With hybrid DFT (HSE06), we obtain for zircon-type CeSiO4 a calculated least direct gap of 3.23 eV.

With a fit to the RPA's screening (on r2SCAN's bands), we obtain for monoclinic Sr2(O2)F2 (space group C2/m) an inverse range of the screening of 1.45 Å⁻¹.

With DFT (r2SCAN), we obtain for triclinic La27Pt17Sn intermetallic (space group P1) a formation energy of -1.03 eV/atom.

Calculations on tungstenite (WS2) (space group P6_3/mmc) with r2SCAN+rVV10 yield an exfoliation energy of 22.8 meV/Å² and an exfoliation energy without the dispersion term of 3.29 meV/Å².

With DFT (PBEsol), we obtain for the (110) face of tetragonal Sc5GeTe4 (space group I4/m) a surface energy of 0.60 J/m2.

Calculations on the (112) face of tetragonal Mn2Ni5Ge (manganese nickel germanide) (space group P4/mmm) with DFT (r2SCAN) yield a surface energy of 1.76 J/m2.

With DFT (r2SCAN), we obtain for interstitial O in Hf5Al2C3 (space group R-3m) a binding energy of one added O atom of 4.38 eV, a volume that one added O atom takes up of 7.3 Å³ and a change of the cell's net moment with one O atom added of 0.00 μB.

With hybrid DFT (HSE06), we obtain for tetragonal Li2MgSnS4 (lithium magnesium tin sulfide) (space group I-4) a formation energy of -1.17 eV/atom.

With DFT (r2SCAN), we obtain for orthorhombic MnPtZn2 intermetallic (space group Pmmn) a largest atomic moment of 3.92 μB, a magnetisation of 0.00 T, a size of the spin polarisation at Fermi level of 0.00 % and a lead of parallel spins over the best other order of -27 meV per magnetic atom.

With DFT (r2SCAN), we obtain for cubic Cu15Ge4 (copper germanide) (space group I-43d) a magnetic moment of 0.00 μB/atom.

With hybrid DFT (HSE06), we obtain for monoclinic CaYO2(O2) (space group Cm) a calculated band gap of 2.13 eV.

Calculations on MoSi2-type Ti2Zn (space group I4/mmm) with r2SCAN+rVV10 yield a shear modulus of 61 GPa and a Young's modulus of 157 GPa.

Calculations on the (1-10) face of triclinic Na4BaTi2Si10B2O30 (space group P-1) with DFT (r2SCAN) yield a surface energy of 1.30 J/m2.

Calculations on orthorhombic Sc4CoAs (scandium cobalt arsenide) (space group Pnma) with DFT (r2SCAN) yield a volume of 19.4 Å³/atom.

With hybrid DFT (HSE06), we obtain for α-SrGe(PO4)2 a calculated least direct gap of 6.71 eV and a calculated band gap with spin-orbit coupling of 6.50 eV.

With HSE06 with spin-orbit coupling where it matters, over all directions, we obtain for Cd2SiO4 (space group Pnma) an electron effective mass of 0.38 m_e.

Calculations on interstitial F in scrutinyite-type SnO2 with r2SCAN, against HSE06's band edges yield a defect's donor level, below the conduction-band bottom of 0.94 eV, a defect's acceptor level, above the valence-band top of 2.20 eV and a defect's deepest level, from the nearer band edge of 1.09 eV.

Calculations on a neutral vacancy on the N sublattice in monoclinic YHf5N4 (yttrium hafnium nitride) (space group C2/m) with DFT (r2SCAN) yield a change of the net moment by a vacancy of 0.00 μB.

Experimentally, Li3SrMnN3 (R-3) has a band gap of 1.11 eV (powder, diffuse reflectance). With hybrid DFT (HSE06), we obtain for Li3SrMnN3 (space group R-3) a calculated band gap of 2.67 eV.

With DFT (r2SCAN), we obtain for tetragonal ordered Hf0.5Zr0.5TiAs (space group I4mm) a formation energy of -1.04 eV/atom.

As measured, AuIn2 (Fm-3m) has a volume of 22.91 Å³/atom (diffraction). Calculations on blue gold (AuIn2) with r2SCAN+rVV10 yield a volume of 23.2 Å³/atom.

With DFT (r2SCAN), we obtain for orthorhombic Hf4C3O (space group Cmmm) a formation energy of -1.57 eV/atom.

Calculations on orthorhombic FeB2 (iron boride) (space group Pnma) with hybrid DFT (HSE06) yield a calculated band gap of 1.18 eV.

With DFT (r2SCAN), we obtain for the (100) surface of Sr7W4O19 (space group C2/m) a surface energy of 0.70 J/m2.

With DFT (PBEsol), we obtain for orthorhombic HfPtZn intermetallic (space group Cmcm) a density of 14.51 g/cm³, an energy above competing phases of -48 meV/atom and a states at Fermi level of 0.45 per eV per atom.

Calculations on orthorhombic MgCuAs (magnesium copper arsenide) (space group Pnma) with r2SCAN+rVV10 yield a magnetic moment of 0.00 μB/atom.

Calculations on Li3Ba2MgSb4 (space group P-4m2) with r2SCAN+rVV10 yield a volume of 27.5 Å³/atom.

With DFT (r2SCAN), we obtain for Sc3HfSi8 (space group Pmm2) a volume of 16.6 Å³/atom.

Calculations on orthorhombic BaInF5 (barium indium fluoride) (space group P2_12_12_1) with DFT (r2SCAN) yield a density of 5.78 g/cm³, an energy above competing phases of 36 meV/atom and a cohesive energy of 4.68 eV/atom.

Calculations on monoclinic RbCuTe3 (rubidium copper telluride) (space group P2_1/c) with r2SCAN+rVV10 yield a magnetic moment of 0.00 μB/atom.

With r2SCAN+rVV10, we obtain for monoclinic BaIn2P2 (barium indium phosphide) (space group P2_1/m) a calculated band gap of 0.69 eV.

Calculations on rhombohedral LuBi7Ge6O24 (space group R3) with r2SCANh yield a volume of 15.1 Å³/atom.